Computed values

rock-salt ScS (space group Fm-3m), +0.8% uniaxial strain parallel to [001] | optB86b-vdW | electronic density of states near the Fermi level (within about 0.2 eV): 0.516 states/eV per atom | average electron speed at the Fermi level: 7.345 10⁵ m/s | ħω_p (directional average): 6.730 eV | basal-plane Drude plasma energy ħω_p: 6.752 eV | ω_p ∥ c: 6.687 eV | orientation-averaged ρλ product: 8.452 10⁻¹⁶ Ω m²
SrZn2Ge2 (space group I4/mmm), at the lattice parameters of SrNi2Ge2 | RPBE | electronic density of states near the Fermi level (within about 0.2 eV): 0.237 states/eV per atom
rhombohedral Sb, -0.5% uniaxial strain parallel to [1-100] | r²SCAN (remark: doubtful) | electronic density of states near the Fermi level (within about 0.2 eV): 0.083 states/eV per atom
delta-TiH2 | GGA-PBE | electronic density of states near the Fermi level (within about 0.2 eV): 0.584 states/eV per atom | average electron speed at the Fermi level: 1.887 10⁵ m/s
TaTiGe2Si2 (space group F222), at the lattice parameters of HfTiGe2Si2 | r²SCAN | electronic density of states near the Fermi level (within about 0.2 eV): 0.305 states/eV per atom | ħω_p (directional average): 4.290 eV | orientation-averaged ρλ product: 19.30 10⁻¹⁶ Ω m²
TiNbC (space group P3m1) | LDA+SOC | electronic density of states near the Fermi level (within about 0.2 eV): 0.969 states/eV per atom | average electron speed at the Fermi level: 2.616 10⁵ m/s
TiIr3 (space group I4/mmm) | PBE+SOC | electronic density of states near the Fermi level (within about 0.2 eV): 0.760 states/eV per atom | average electron speed at the Fermi level: 3.464 10⁵ m/s
face-centered cubic Pt | GGA-PBEsol | electronic density of states near the Fermi level (within about 0.2 eV): 1.788 states/eV per atom | average electron speed at the Fermi level: 4.374 10⁵ m/s | ħω_p (directional average): 8.921 eV | orientation-averaged ρλ product: 3.418 10⁻¹⁶ Ω m² [measured: plasma energy = 5.15 eV (Drude fit by eye to infrared optical constants)]
TiNbRu2 (space group P4/mmm) | LDA | electronic density of states near the Fermi level (within about 0.2 eV): 0.748 states/eV per atom | average electron speed at the Fermi level: 3.621 10⁵ m/s
PdSe (space group P63/mmc) | r²SCAN | electronic density of states near the Fermi level (within about 0.2 eV): 0.478 states/eV per atom | average electron speed at the Fermi level: 5.068 10⁵ m/s
Ni3Si (space group Pm-3m), +1.6% uniaxial strain along [111] | LDA (remark: doubtful) | electronic density of states near the Fermi level (within about 0.2 eV): 0.444 states/eV per atom
MoH2 (space group Fm-3m) | GGA-PBEsol | electronic density of states near the Fermi level (within about 0.2 eV): 0.401 states/eV per atom | average electron speed at the Fermi level: 5.848 10⁵ m/s | Hill shear modulus: 96.76 GPa | aggregate Young's modulus Y (VRH): 254.1 GPa | ħω_p (directional average): 7.449 eV | orientation-averaged ρλ product: 5.537 10⁻¹⁶ Ω m²
Hg2S (space group Pn-3m) | GGA-PBE (remark: doubtful) | electronic density of states near the Fermi level (within about 0.2 eV): 0.690 states/eV per atom
Li2CuP (space group P63/mmc) | GGA-PBEsol | electronic density of states near the Fermi level (within about 0.2 eV): 0.091 states/eV per atom | Hill shear modulus: 49.18 GPa | aggregate Young's modulus Y (VRH): 118.1 GPa | single-crystal elastic constant C11: 182.5 GPa | single-crystal elastic constant C12: 50.89 GPa | single-crystal elastic constant C13: 16.38 GPa
SiPt (space group Pmma) | TPSS | electronic density of states near the Fermi level (within about 0.2 eV): 0.352 states/eV per atom
TaHf2C3 (space group P-3m1), at the lattice parameters of TaNb2C3 | r²SCAN | electronic density of states near the Fermi level (within about 0.2 eV): 0.204 states/eV per atom | ħω_p (directional average): 5.479 eV | basal-plane Drude plasma energy ħω_p: 5.524 eV | ω_p ∥ c: 5.388 eV | orientation-averaged ρλ product: 13.28 10⁻¹⁶ Ω m² | ρλ perpendicular to the c-axis: 13.06 10⁻¹⁶ Ω m²
Zr2Mo2CN (space group I-4m2) | GGA-PBE | electronic density of states near the Fermi level (within about 0.2 eV): 0.784 states/eV per atom
AuCu3-type YIn3 | GGA-PBE | electronic density of states near the Fermi level (within about 0.2 eV): 0.450 states/eV per atom | average electron speed at the Fermi level: 7.370 10⁵ m/s
Ga2PSb (space group P3m1), on the lattice of In2PSb | GGA-PBE | electronic density of states near the Fermi level (within about 0.2 eV): 0.110 states/eV per atom
ZnSe (space group Fm-3m) | PBE+D3(BJ) (remark: doubtful) | electronic density of states near the Fermi level (within about 0.2 eV): 0.268 states/eV per atom
rock-salt LuS | PBEsol+D3(BJ) | electronic density of states near the Fermi level (within about 0.2 eV): 0.389 states/eV per atom | average electron speed at the Fermi level: 9.983 10⁵ m/s | Hill shear modulus: 56.25 GPa | aggregate Young's modulus Y (VRH): 146.3 GPa | single-crystal elastic constant C11: 329.5 GPa | single-crystal elastic constant C12: 18.40 GPa
NiB (space group Cmcm) | LDA | electronic density of states near the Fermi level (within about 0.2 eV): 0.274 states/eV per atom | average electron speed at the Fermi level: 4.892 10⁵ m/s
LaRu2Si2 (space group I4/mmm) | LDA | electronic density of states near the Fermi level (within about 0.2 eV): 0.431 states/eV per atom
InGaNAs (space group P3m1) | GGA-PBEsol | electronic density of states near the Fermi level (within about 0.2 eV): 0.336 states/eV per atom
ZrGeSb (space group P4/nmm) | LDA | electronic density of states near the Fermi level (within about 0.2 eV): 0.328 states/eV per atom
bcc Na, +1.12% shear, axes [110] and [001] | GGA-PBEsol | electronic density of states near the Fermi level (within about 0.2 eV): 0.459 states/eV per atom | average electron speed at the Fermi level: 10.70 10⁵ m/s | ħω_p (directional average): 6.039 eV | orientation-averaged ρλ product: 13.93 10⁻¹⁶ Ω m² | total energy per atom referenced to zero strain: 0.034 meV/atom | shearing stress (τ): 0.042 GPa [measured: unstrained Na (bcc, Im-3m): plasma energy = 5.71 eV (optical)]
HfTaVC2 (space group R3m) | GGA-PBE | electronic density of states near the Fermi level (within about 0.2 eV): 0.390 states/eV per atom
B2 AuY | GGA-PBEsol | electronic density of states near the Fermi level (within about 0.2 eV): 0.603 states/eV per atom | average electron speed at the Fermi level: 6.094 10⁵ m/s | ħω_p (directional average): 5.378 eV | orientation-averaged ρλ product: 11.79 10⁻¹⁶ Ω m²
L10 PtZn (space group P4/mmm) | GGA-PBEsol | electronic density of states near the Fermi level (within about 0.2 eV): 0.218 states/eV per atom | average electron speed at the Fermi level: 11.38 10⁵ m/s | Hill shear modulus: 74.14 GPa | aggregate Young's modulus Y (VRH): 198.4 GPa | single-crystal elastic constant C11: 337.7 GPa | single-crystal elastic constant C12: 114.0 GPa
Ti2AlN (space group P63/mmc), +2.4% biaxial strain in the (0001) plane | revPBE | electronic density of states near the Fermi level (within about 0.2 eV): 0.489 states/eV per atom
Nb (space group Im-3m) | RPBE | electronic density of states near the Fermi level (within about 0.2 eV): 1.571 states/eV per atom | average electron speed at the Fermi level: 5.418 10⁵ m/s
LuNi2Ga2 (space group I4/mmm), at the lattice parameters of LuNi2Si2 | r²SCAN | electronic density of states near the Fermi level (within about 0.2 eV): 0.677 states/eV per atom